When corundum-type Rh2O3 is calculated with HSEsol, the average volume per atom is 10 Å^3/atom. When Cr2(SO4)3 [R-3] is calculated with r²SCAN+rVV10, the spin moment at the Cr site is 2.40 μ_B. When cubic BaZrO3 [Pm-3m] is calculated with vdW-DF2, the isotropic modulus of rigidity is 88.4 GPa, the Young's modulus of a randomly oriented polycrystal is 219 GPa, the Poisson's ratio (polycrystalline average) is 0.241, the elastic modulus C11 is 269 GPa, the elastic modulus C12 is 77.0 GPa and the elastic modulus C13 is 77.0 GPa. As measured, it has a shear modulus of 103 GPa (cubic perovskite), a Young's modulus of 243 GPa and a Poisson's ratio of 0.237 (polycrystal, 96% dense, 298 K). We ran LDA on rocksalt LuN and found that its average volume per atom is 13 Å^3/atom. In experiments on it, the volume is 13.53 Å³/atom (diffraction). When SrGeO3 [Pm-3m] is calculated with vdW-DF2, the compression modulus is 134 GPa. Experiment gives SrGeO3 (Pm-3m) a bulk modulus of 203 GPa (powder, synchrotron X-ray diffraction at 22-55 GPa). When RbTbSe2 [R-3m] is calculated with MS2, the E_f is -1.8 eV atom⁻¹. We ran r²SCAN+D4 on clausthalite (PbSe) and found that its cell parameter a is 6.152 Å. Experimentally, it has a = 6.13 Å (cubic). We ran PBE on FePS3 [C2/m] and found that its average volume per atom is 22 Å^3/atom. Measurements on it find a volume of 19.57 Å³/atom (diffraction). When Ba3GeS5 [Pnma] is calculated with r²SCAN+rVV10, the cell parameter a is 12.001 Å, the unit cell dimension b is 9.564 Å and the lattice parameter c is 8.599 Å. When it is measured, a = 12.053, b = 9.55, c = 8.598 Å (296 K, diffraction, on the paper's own axes). We ran LC-ωPBE on β-Ga2O3 [C2/m] (on the r2SCAN structure) and found that its theoretical band gap is 9.8 eV. In the lab, it shows a band gap of 4.8 eV. When alpha-MnMoO4 is calculated with r²SCAN+U, the spin moment at the Mn site is 4.16 μ_B. When Sr2AlNbO6 [Fm-3m] is calculated with HSE06 (remark: of the electrons alone, at long wavelengths), the refraction index is 2.01 and the double refraction is 0.000. When TiAu2 [I4/mmm] is calculated with LDA, the spin moment at the Ti site is 0.20 μ_B. When CoCO3 [R-3c] is calculated with vdW-DF-cx (remark: in its own antiferromagnetic order), the net spin moment is 0.0 μ_B/atom. We ran PBEsol on LuFeO3 orthoferrite and found that its E_f is -2.4 eV atom⁻¹. When α-CaB4O7 is calculated with r²SCAN+D4, the average volume per atom is 10 Å^3/atom.